Calculated properties

crystal  space group  theory  remark  atomic volume [Å³ per atom]  observed
Pt  -  PBE  -  15.6  volume = 15.09 Å³/atom (diffraction)
SiGeC2  P-4m2  PBE  -  11.4  -
orthorhombic KPPb  Imma, no. 74  PET-OMat-S (machine-learned potential)  -  28.9  -
rhombohedral Mo₄Ta  R3̄m, no. 166  PBEsol  -  15.7  -
monoclinic CPbSiSn  Cm, no. 8  PBE  -  23.2  -
orthorhombic BIn₂  Pnnm, no. 58  PET-OMat-S (machine-learned potential)  -  19.5  -
luzonite AlGa3As4  P-43m  PBEsol  -  22.7  -
tetragonal Ni₂Pt  I4/mmm, no. 139  LDA  -  11.8  -
spinel CoCr₂O₄  -  PBE  not the ground state  10.6  volume = 10.34 Å³/atom (diffraction)
RbSn3  P63/mmc  PBEsol  -  33.4  -
Sc4MgZnO8  F-43m  PBEsol  -  11.8  -
monoclinic Cd₄S₃Te₃Zn₂  C2, no. 5  r2SCAN  -  27.8  -